Calculated properties

In experiments on BeO (wurtzite, P63mc), the band gap is 10.59 eV. Calculations on zincblende beryllia with HSE yield a computed minimum direct band gap of 9.481 eV.

With SevenNet-0 (machine-learned potential), we obtain for RbLaPbF6 in P3 a lowest q = 0 optical phonon frequency ν_opt (minus sign if imaginary) of 35.13 cm-1.

With revPBE0+SOC, we obtain for Zn₃Cd₄Se₇ in R3m (with the lattice vectors of Cd₄Zn₃S₇) a computed bandgap energy of 2.53 eV.

With GGA-PBEsol, we obtain for PdCa₂O₄ in Cmmm a lowest q = 0 optical phonon frequency ν_opt (minus sign if imaginary) of 128.7 cm-1, an average high-frequency dielectric constant of 4.848 and an orientationally averaged refractive index in the long-wavelength limit of 2.202.

Experiment gives HfO2 (P21/c) at ambient pressure a volume of 11.53 Å³/atom (diffraction). With DFT-LDA, we obtain for monoclinic hafnium dioxide in P2₁/c (at 6 GPa) a volume per atom of 10.7 Å^3/atom.

Calculations on V₂W₂CN₃ in Pm with GGA-PBEsol yield a lowest q = 0 optical phonon frequency ν_opt (minus sign if imaginary) of 121.5 cm-1.

With HSE, we obtain for NiCuRu₂ in P4mm a computed bandgap energy of 0.00 eV.

Calculations on GaAl2BAs4 in P3m1 with r²SCAN (remark: without LO-TO splitting) yield a maximum zone-center phonon frequency (no LO-TO splitting) of 624 cm-1.

Calculations on Zn₂Sc₆CO in Fm-3m with AM05 yield an enthalpy of formation of -0.96 eV/atom.

With r²SCAN, we obtain for Cd₃ZnS₂Te₂ in Fmm2 (remark: doubtful) a static dielectric constant of 10.5.

With PET-OMAD-S (machine-learned potential), we obtain for Ag2PdPt5 in Amm2 a shear modulus (VRH average) of 57.35 GPa, a Hill-averaged Young's modulus of 157.7 GPa, a maximum zone-centre phonon frequency ω_max of the modelled cell of 206.8 cm-1, an alloy formation enthalpy from the Amm2 parent compounds Ag₃Pt₅ and Pd₃Pt₅ of -4.667 meV per atom, a polycrystalline Poisson's ratio ν (Hill average) of 0.375 and an isotropic aggregate V_P of 4.032 km s⁻¹.

With DFT-LDA, we obtain for Pb₄Ge₂SeTe₅ in P3m1 (remark: doubtful: it includes the strain energy of another functional's geometry) an enthalpy of formation of -0.27 eV/atom.